Simulation summary

CuIrZrMg [F-43m] by DFT-HSE06 => average volume per atom 16.3 Å3/atom
ScCdCuS3 [Cm] by SevenNet-l3i5 (machine-learned potential) => average volume per atom 23.0 Å3/atom
PdBaGe3 [Fmm2] by DFT-PBEsol => average volume per atom 21.1 Å3/atom
InAlSe2 [Cc] by mBEEF => average volume per atom 28.2 Å3/atom
Pt2HfMgSr [I-4m2] by DFT-r2SCAN => average volume per atom 22.5 Å3/atom
Sn2InNi3 [P6/mmm], ε_biax = +1.5% in the (0001) plane by DFT-HSE06 => average volume per atom 17.3 Å3/atom
Y4GaInSb6 [Cm] by MACE-MPA-0 (machine-learned potential) => average volume per atom 35.6 Å3/atom
TaCeSbO [P4/nmm] by DFT-r2SCAN (remark: doubtful: the cell isn't fully relaxed) => average volume per atom 20.4 Å3/atom
V4C2SSe [P-6m2] by DFT-HSE06 => average volume per atom 11.6 Å3/atom
Mo3N [P6322] by r2SCAN+SOC => average volume per atom 13.1 Å3/atom
Ba3SeO6 [R-3] by PBE0 => average volume per atom 15.7 Å3/atom
RuNiCaGe2 [I-4m2] by DFT-PBEsol => average volume per atom 16.8 Å3/atom
GaHf4P [I422] by SevenNet-0 (machine-learned potential) => average volume per atom 18.9 Å3/atom
IrSn2 [P42/mnm] by optB86b-vdW => average volume per atom 25.0 Å3/atom; vs expt.: IrSn2 (Fm-3m): volume = 21.22 Å³/atom (diffraction)
NbTa3Li4O12 [Im-3m] by DFT-r2SCAN => average volume per atom 12.1 Å3/atom
BN [P-6m2], under uniaxial strain of +1.5% in the [0001] direction by GFN1-xTB (tight binding) => average volume per atom 9.4 Å3/atom; vs expt.: unstrained BN (F-43m): volume = 5.91 Å³/atom (diffraction)